First-principles data

| Crystal | Space group | Functional | Remark | Result | experiment |
|---|---|---|---|---|---|
| M′-type SmTaO$_{4}$ | - | a learned potential, at 300 K with vibrations, on a structure that the potential relaxed and DFT didn't | - | volume at 300 K from a machine-learned potential including vibrational effects 12.80 Å3/atom | - |
| KBaMoF6 | Cmcm | PBE | - | mean atomic volume 18.3 Å3/atom | - |
| KAsO3 | Pbcn | r2SCAN | - | ρ 3.36 g/cm3; energy relative to competing phases -24 meV atom⁻¹; E$_{coh}$ per atom 4.12 eV/atom | - |
| K2Si4S9 | P1 | r2SCAN | - | formation energy per atom -0.94 eV/atom | - |
| RbTl$_{4}$F$_{5}$ | I4/m, No. 87 | HSEsol | - | net spin moment 0.00 μB/atom | - |
| Mn2Co4GaP | I41/amd | r2SCAN | - | ρ 8.36 g/cm3; energy relative to competing phases 12 meV atom⁻¹; E$_{coh}$ per atom 4.29 eV/atom; electronic DOS g(E$_{F}$) 0.30 per eV per atom | - |
| Ta2Ni9Bi | I4/mmm | r2SCAN | - | formation energy per atom -0.15 eV/atom | - |
| CaIn2N2 | R-3m | r2SCAN | - | net spin moment 0.00 μB/atom | - |
| RbMnO$_{2}$ | Pmn2$_{1}$, No. 31 | r²SCAN+U+rVV10 | - | formation energy per atom -1.88 eV/atom | - |
| Ca$_{4}$LaO(BO$_{3}$)$_{3}$ | Cm, No. 8 | r2SCAN | - | net spin moment 0.00 μB/atom | - |
| PbThF6 | P31c | r²SCAN+rVV10 | - | net spin moment 0.00 μB/atom | - |
| WTe$_{2}$ | R3m, No. 160 | HSE06 | - | theoretical energy gap 1.41 eV | WTe2 (1T'): band gap 0.06 eV (monolayer, film, epitaxial, approximate, spin-orbit gap, STS and ARPES) |
| SrI$_{2}$ | Pnma, No. 62 | vdW-DF3-opt2 | - | formation energy per atom -1.74 eV/atom | SrI2 (Pbca): formation enthalpy -136.1 kcal/mol, or -1.967 eV/atom (298 K) |
| Na$_{6}$BiSb | P4/nmm, No. 129 | r²SCAN+rVV10 | - | net spin moment 0.00 μB/atom | - |
| Mg$_{5}$ZnBi$_{3}$Sb | P3m1, No. 156 | HSE06+D3 | - | theoretical direct gap E$_{g}$^dir 0.78 eV; ρ 6.21 g/cm3 | - |
| Sr$_{2}$Bi$_{2}$Te$_{5}$ | P$\bar{3}$m1, No. 164 | HSE06 | - | theoretical direct gap E$_{g}$^dir 1.08 eV | - |
| IrTeBr | P$\bar{3}$m1, No. 164 | r2SCAN | - | formation energy per atom -0.34 eV/atom | - |
| paraelectric hexagonal YGaO$_{3}$ | - | r2SCAN | - | shear modulus μ 78 GPa; E 203 GPa | - |
| SiB$_{3}$ | P2/m, No. 10 | the RPA on the volume (on PBEsol's orbitals) | - | volume in the random-phase approximation 10.23 Å3/atom | - |
| VSiO$_{3}$ | R$\bar{3}$, No. 148 | r²SCAN linear response, Monte Carlo | - | Néel temperature from linear-response theory 627 K | - |
| V2O3F4 | Ima2 | r²SCAN+U | - | mean atomic volume 13.6 Å3/atom | - |
| La$_{2}$Se$_{3}$ | P$\bar{3}$m1, No. 164 | DD-r²SCANH with spin-orbit coupling | - | theoretical energy gap 2.88 eV | La2Se3 (I-43d): band gap 2.3 eV |
| Cs$_{3}$Co$_{2}$O$_{5}$ | Cm, No. 8 | HSE06 | - | electronic band gap at the HSE06 level 2.69 eV | - |
| Cs$_{5}$AgTe$_{2}$Se | Cccm, No. 66 | r2SCAN | - | ρ 3.88 g/cm3; energy relative to competing phases 83 meV atom⁻¹; E$_{coh}$ per atom 2.51 eV/atom | - |
| RbLaHf2O6 | I-42m | HSE06 | - | theoretical direct gap E$_{g}$^dir 5.53 eV | - |
| Y$_{2}$Ni$_{17}$ | R$\bar{3}$m, No. 166 | PBE | - | mean atomic volume 12.6 Å3/atom | - |
| LiMn$_{5}$O$_{8}$ | C2/m, No. 12 | r²SCAN+U | the magnetic order is undecided | net spin moment 0.71 μB/atom | - |
| MnFeAlO$_{4}$ | Imma, No. 74 | r2SCAN | - | largest atom-resolved magnetic moment 3.86 Bohr magnetons; magnetization 0.00 T; energy gain of the FM state over the most stable alternative spin configuration -207 meV per magnetic atom | - |
| CsInP2O7 | P312 | r2SCAN | - | formation energy per atom -2.29 eV/atom | - |
| La$_{4}$Ti$_{3}$O$_{12}$ | R$\bar{3}$, No. 148 | HSE06 | - | theoretical energy gap 4.57 eV | band gap 3.9 eV (powder, diffuse reflectance) |
| KCN | R$\bar{3}$m, No. 166 | r2SCAN | - | net spin moment 0.00 μB/atom | - |
| HgSb$_{2}$O$_{6}$ | P$\bar{3}$1m, No. 162 | r²SCAN+rVV10 | - | ρ 7.61 g/cm3; energy relative to competing phases 2 meV atom⁻¹; E$_{coh}$ per atom 3.95 eV/atom | - |